Computed values

[PBEsol] LiIn3Sb2Te2 (P-4m2): bulk modulus K = 33 GPa
[rVV10] CH4 (I-43m), at 0.5 GPa (remark: doubtful: two programs disagree under rVV10): lowest zone-center optical phonon frequency (negative if imaginary) = 175.9 1/cm
[LAK] PdSn4 (Ccce) (remark: doubtful): D(E) averaged from about 0.2 eV below to about 0.2 eV above EF = 0.363 states/eV per atom
[HSE12s] C3H9ClSi (P21/m), (100) biaxial strain, ε = +3%: calculated Eg (direct) = 7.242 eV
[GW (G0W0 from PBEsol)] Sc2VAsO8 (Amm2), (001) biaxial strain, ε = +0.75%: calculated Eg (direct) = 5.696 eV, 50th-percentile optical transition energy = 10.19 eV
[PBEsol] WN (tungsten mononitride) (P63mc), (0001) biaxial strain, ε = +1.6%: V/N = 10.2 A^3/atom [expt.: unstrained WN (P-6m2): volume 10.23 Å³/atom (diffraction)]
[MACE-MPA-0 (machine-learned potential)] Sr2HfNbO6 (P4/mmm): lowest zone-center optical phonon frequency (negative if imaginary) = -44.11 1/cm
[r2SCAN] TiVFeCo (F-43m), (001) biaxial strain, ε = -0.8%: total magnetic moment per atom = 0.44 μB/atom
[r2SCAN] c-titanium disulfide, +1.12% [001]/[110] shear strain: energy difference ΔE with respect to the unstrained lattice = 0.287 meV atom⁻¹, shearing stress = 0.455 GPa
[PET-MAD-S 1.6 (machine-learned potential)] SrMgPd2Zn (I-4m2): lowest zone-center optical phonon frequency (negative if imaginary) = 94.19 1/cm
[r2SCAN] Ag2NiCu2Al5 (Cm): mean radius of the first coordination shell around the silver site = 2.770 Å
[HSE06] Ca2MgRhO6 (R-3), (0001) biaxial strain, ε = -1.2% (remark: not the ground state): calculated band-gap energy = 0.93 eV